crystal, space group, system, measured, method, result
Pt2Mo-type VNi2(015) slab, -, spin-unpolarized, -, r²SCAN+rVV10, work function 4.82 eV
monoclinic Ag2In2GeS6, Cc, -, -, "the study of doping limits (r²SCAN+rVV10, against HSE06's band edges)", E_CBM − E_pin for n-type doping 0.17 eV; p-type doping limit above the VBM 0.66 eV
tetragonal Pr2ErSi2(210) slab, P4/mbm, -, -, DFT (r2SCAN), γ_surf 1.24 J/m^2
stannite Cu2CdGeS4, -, -, -, "derived from HSE06, and from the study of doping limits (r²SCAN+rVV10, against HSE06's band edges)", width of the Fermi-level window between the doping limits 0.89 eV
rhombohedral Nb14Al28C35F, R3, spin-unpolarized, -, DFT (r2SCAN), cell volume per atom 11.2 Å^3/atom
rhombohedral Zr2Zn3Ga(01-15) slab, R-3m, -, -, DFT (r2SCAN), work function 3.91 eV
tetragonal Cu2BeGeSe4, I-4, -, -, DFT (r2SCAN), density 5.38 g/cc; energy relative to the most stable decomposition products 8 meV per atom; cohesive energy 3.66 eV atom⁻¹
tetragonal CuHg2BS4(110) slab, I-4, -, -, DFT (r2SCAN), γ_surf 0.55 J/m^2
Ti9GeO20, C2/m, -, -, DFT (r2SCAN), formation energy -3.15 eV atom⁻¹
monoclinic CuNb3O8, P21/c, -, -, DFT (r2SCAN), surface energy γ of the lowest-energy face in its most stable termination 0.59 J/m^2
Nb5Si4, P41212, -, -, DFT (r2SCAN), incompressibility 195 GPa
triclinic FeV2O6, P-1, -, -, r²SCAN+U, density 4.16 g/cc; energy relative to the most stable decomposition products 26 meV per atom
clinopyroxene CaZnGe2O6, -, -, -, DFT (r2SCAN), calculated band-gap energy 3.20 eV
triclinic Sc2V3O8, P-1, -, -, r²SCAN+U, OH* binding free energy ΔG_OH -0.42 eV; η_OER 1.57 V; reaction free energy of the OH* → O* step 0.32 eV; absolute difference between 1.6 eV and the free energy change of the OH-to-O step 1.28 eV
RbLaW2O8, C2/m, -, -, hybrid DFT (HSE06), calculated smallest direct gap 5.29 eV; density 6.77 g/cc; energy relative to the most stable decomposition products -28 meV per atom
orthorhombic NbNi2Ir, Pmmn, -, -, DFT (r2SCAN), formation energy -0.41 eV atom⁻¹
NaNbSe2, P63/mmc, -, volume = 20.10 Å³/atom (diffraction), r²SCAN+rVV10, cell volume per atom 20.1 Å^3/atom
tetragonal TiPt6Ga, P4/mmm, interstitial oxygen (O(i)), -, DFT (r2SCAN), interstitial oxygen binding energy -1.00 eV; volume change on inserting one O atom 13.0 Å3; change in total magnetic moment of the cell on adding one O atom 0.00 Bohr magnetons
monoclinic Ho2O3, C2/m, -, "Ho2O3 (body-centred cubic, Ia-3): formation enthalpy = -449.5 kcal/mol (298.15 K)", DFT (r2SCAN), formation energy -3.90 eV atom⁻¹
tetragonal Ga4GeSb2Te(101) slab, I-42m, -, -, r²SCAN+rVV10, γ_surf 0.77 J/m^2
hexagonal LaIr2Ga3, P6/mmm, -, -, DFT (r2SCAN), cell volume per atom 18.1 Å^3/atom
trigonal AlGeTe3(0001) slab, P-31m, -, -, r²SCAN+rVV10, semi-local DFT electron affinity (EA) 4.27 eV; depth of the valence band maximum below the vacuum level in semilocal DFT 5.33 eV
Y2Ge2O7, P43212, -, "volume = 13.01 Å³/atom (295 K, diffraction)", hybrid DFT (HSE06), cell volume per atom 13.1 Å^3/atom
orthorhombic Pd6BiSb, Pmma, -, -, DFT (r2SCAN), formation energy -0.31 eV atom⁻¹